At the rSCAN level, BeCdSn2As4 (I-4) shows a calculated electronic band gap of 0.4 eV.
At the LAK level, SnPb2SiO8 (C2/m) shows a calculated direct gap E_g,dir of 0.371 eV.
At the DFT-PBEsol level, AlB2PAs2 (Imm2) (+2.4% axial strain in the [010] direction) (remark: without LO-TO splitting) shows a highest optical phonon frequency at Γ of 678 cm-1.
At the PBE0 level, MgCdHg2S4 (I-42m) shows a calculated direct gap E_g,dir of 2.343 eV.
According to hybrid DFT (HSE06), Sr2CoO2Cl2 (I4/mmm) has a formation energy per atom of -2.4 eV/atom.
At the AM05 level, MnCd3O4 (Pmmm) (remark: not the ground state) shows an average DOS within approximately ±0.2 eV of the Fermi level of 0.146 states/eV per atom, a spin polarisation near the Fermi level of 85.72 % and a maximum site-projected spin moment of 4.369 μ_B.
According to rVV10, TiW3S6Te2 (P3m1) has a single-crystal elastic constant C33 of 55.11 GPa, a single-crystal elastic constant C44 of 9.98 GPa and a Poisson's ratio (Voigt–Reuss–Hill average) of 0.260.
According to r2SCAN+D3(BJ)-ATM, BaSiTeO6 (P-6c2) has a lowest zone-center optical phonon frequency (negative if imaginary) of 61.23 cm-1, a mean high-frequency relative permittivity of 3.190, a zero-frequency electronic refractive index (directional average) of 1.786 and a birefringence Δn (n_e − n_o) of -0.091.
According to PBEsol+SOC, RhPd (P-6m2) has a calculated electronic band gap of 0.0 eV.
According to DFT (LDA), KGaTe2 (I4/mcm) has a maximum zone-centre vibrational frequency of the computational cell of 232.4 cm-1.
Measurements on unstrained BiO2 (monoclinic, C2/c) find an optical gap of 2.0 eV (powder, UV-Vis diffuse reflectance). According to DFT-PBEsol, BiO2 (bismuth dioxide) (C2/c) (+2% axial strain in the [001] direction) has a calculated direct gap E_g,dir of 1.401 eV.
According to DFT (r2SCAN), SrSn2Ge2 (P-3m1) has an out-of-plane (c-axis) ρλ product of 127.0 10⁻¹⁶ Ω m².
According to PET-OMat-S (machine-learned potential), Ga2AlIn4P7 (Imm2) has a bulk modulus K of 66 GPa.
According to PET-OMat-S (machine-learned potential), MgYAuGa (F-43m) has a lowest zone-center optical phonon frequency (negative if imaginary) of 76.06 cm-1.
At the DFT (r2SCAN) level, AgAlTe2O8 (C2/m) (remark: without LO-TO splitting) shows a highest optical phonon frequency at Γ of 871 cm-1.
At the rigid-ion Morse (force field) level, ordered Sn0.25Si0.75O2 (P2/m) shows a volume per atom of 9 Å³ per atom.
According to DFT (r2SCAN), CaTi2O5 (Pmmn) has a formation energy per atom of -3.4 eV/atom.
At the DFT-PBEsol level, Zr3Sn (P63/mmc) shows an average DOS within approximately ±0.2 eV of the Fermi level of 0.836 states/eV per atom.
According to PET-MAD-S 1.6+D3(BJ) (machine-learned potential), MgCd2HgS4 (P3m1) has a formation energy per atom of -0.9 eV/atom.
According to rVV10, Sn3Se4TeS (Cm) has a lowest zone-center optical phonon frequency (negative if imaginary) of 45.26 cm-1.
According to DFT-PBEsol, Na2NiO2 (R-3m) has an average DOS within approximately ±0.2 eV of the Fermi level of 0.434 states/eV per atom, a spin polarisation near the Fermi level of 75.90 %, a shear modulus (VRH average) of 8.75 GPa, a Young's modulus (Voigt–Reuss–Hill average) of 24.43 GPa, a single-crystal elastic constant C11 of 94.00 GPa and a single-crystal elastic constant C12 of 61.20 GPa.
At the B3PW91 level, CdBe4Te5 (I-4m2) shows a calculated direct gap E_g,dir of 2.981 eV.
At the HISS level, YNiB2 (Amm2) (pressurized to 4 GPa) (remark: without LO-TO splitting) shows a highest optical phonon frequency at Γ of 1083 cm-1.
According to DFT (r2SCAN), Ga2Al3O8 (C2/m) ((010) biaxial strain, ε = +1%) has an average DOS within approximately ±0.4 eV of the Fermi level of 0.397 states/eV per atom, an energy relative to the unstrained structure of 2.301 meV atom⁻¹ and an average in-plane stress (tensile positive) of 3.620 GPa.
At the HISS level, Co3Si (Pm-3m) ((111) biaxial strain, ε = +0.75%) shows a lowest zone-center optical phonon frequency (negative if imaginary) of 183.3 cm-1.
According to hybrid DFT (HSE06), Hf5ZrAs8 (I-4) has a formation energy per atom of -1.0 eV/atom.
At the DFT (r2SCAN) level, Ag2CuGaF6 (C2/m) shows a lowest zone-center optical phonon frequency (negative if imaginary) of 24.55 cm-1, a mean high-frequency relative permittivity of 3.486 and a zero-frequency electronic refractive index (directional average) of 1.867.
At the vdW-DF3-opt1 level, Cu2AlBSe4 (I-4) (+1.5% axial strain in the [001] direction) shows a calculated electronic band gap of 1.3 eV.
At the vdW-DF3-opt1 level, ordered WSi0.75Ge1.25 (Imm2) shows an average DOS within approximately ±0.4 eV of the Fermi level of 0.221 states/eV per atom and a mixing enthalpy with respect to I4/mmm WSi2 and I4/mmm WGe2 of 19.13 meV atom⁻¹.
When NiSe2 (Pa-3) is measured, the volume is 17.67 Å³/atom (diffraction). According to PET-OMat-S (machine-learned potential), marcasite-type NiSe2 (Pnnm) has a volume per atom of 18 Å³ per atom.
Measurements on P (orthorhombic black phosphorus (A17), Cmce) at ambient pressure find a band gap of 0.35 eV. At the DD-r2SCANH level, P (phosphorus) (R-3m) (pressurized to 2 GPa) shows a calculated direct gap E_g,dir of 3.385 eV.
According to PET-OMat-S (machine-learned potential), ordered Cs0.75K0.25H (Cmmm) has a shear modulus (VRH average) of 7.43 GPa, a Young's modulus (Voigt–Reuss–Hill average) of 17.50 GPa, a maximum zone-centre vibrational frequency of the computational cell of 722.7 cm-1, a Poisson's ratio (Voigt–Reuss–Hill average) of 0.178, a longitudinal sound velocity v_l (polycrystalline) of 2.523 km/s and an aggregate shear-wave velocity V_S of 1.579 km/s.